Calculated properties

## trigonal Hf(HPO3)2 in P-3m1, No. 164
r²SCAN results
density ρ: 3.93 g/cc
ΔE vs. competing phases: -17 meV/atom
cohesive energy E_c: 5.50 eV per atom

## CuI with 20% CuBr, doped with 10^16.5 cm⁻³ Zn, grown at 350 °C with anion share 0.81
VASP (PBEsol with hybrid band edges) results
common logarithm of the number of holes per cubic centimeter: 18.93
log₁₀ of the concentration of compensating charges in cm⁻³: 18.41

## triclinic Rb4SnO4 in P-1, No. 2
HSE results
calculated E_gap: 3.80 eV

## tetragonal CsYNi4As4 in P4/nmm, No. 129
r²SCAN results
average volume per atom: 19.6 Å3/atom

## Si: the Si(001) surface with 3 F added, structure f2b136
Our DFT code (PBEsol) results
energy relative to the initial configuration: -1.94 eV

## orthorhombic RbSiN2H (010) in Cmce, No. 64
r2SCAN+rVV10 results
VBM depth below vacuum: 1.75 eV

## rhombohedral WCrB6 (0001) in R3m, No. 160
r²SCAN results
E_surf: 3.57 J m⁻²

## rock-salt CsCl in Fm-3m
DD-RSH-CAM with spin-orbit coupling results
calculated E_gap: 8.65 eV
experiment: CsCl (CsCl type, Pm-3m): band gap 8.3 eV (mostly low-temperature values)

## Pt on Ru(0001) at 10000 Pa and 400 °C
Our DFT code (PBE) results
remark: counted from water less hydrogen
ΔE_O: 1.87 eV

## silicon–germanium containing 18% germanium and 10^19.4 aluminum atoms/cm³, grown at 850 °C in a hydrogen ambient of 10^−3.5 bar
VASP (PBEsol with hybrid band edges) results
common logarithm of the number of holes per cubic centimeter: 19.40
log10 concentration at the solubility limit (at./cm³): 19.13
dopant chemical potential relative to saturation: 0.116 eV

## tetragonal U3Si2 in P4/mbm, No. 127
r²SCAN results
largest local moment: 2.13 μB
saturation magnetization: 0.00 T
unsigned degree of spin polarisation at E_F: 0.0 %
lowest energy among non-FM spin configurations, referenced to FM: -21 meV per magnetic atom

## orthorhombic LiBiO2 in Ibam, No. 72
r2SCAN+rVV10 results
calculated E_gap: 2.62 eV

## Ca2TeI2 in R-3m
DD-RSH-CAM with spin-orbit coupling results
calculated difference between the lowest direct and fundamental band gaps (E_dir − E_g) in DD-RSH-CAM: 0.97 eV

## orthorhombic Th2RuPtPb (120) in Pmc21, No. 26
RPBE results
remark: on (120), nearest to Ru and Th
dissociative adsorption barrier of gas-phase N2 (RPBE): 1.15 eV
DFT-RPBE N2 dissociation barrier relative to the adsorbed molecule: 1.59 eV
N2 dissociation TS energy (RPBE): 1.15 eV
final-state energy E_FS for N2 dissociation (adjacent fragments, RPBE): 0.23 eV

## Y2Ru2Al in C2/c
r²SCAN results
density ρ: 6.67 g/cc
ΔE vs. competing phases: 6 meV/atom
cohesive energy E_c: 5.38 eV per atom
Fermi-level density of states: 0.66 per eV per atom

## phenakite-type Li2MoO4
r²SCAN results
heat of formation: -2.32 eV per atom
experiment: formation enthalpy -1520 kJ/mol (298.15 K, National Bureau of Standards evaluation of thermochemical measurements)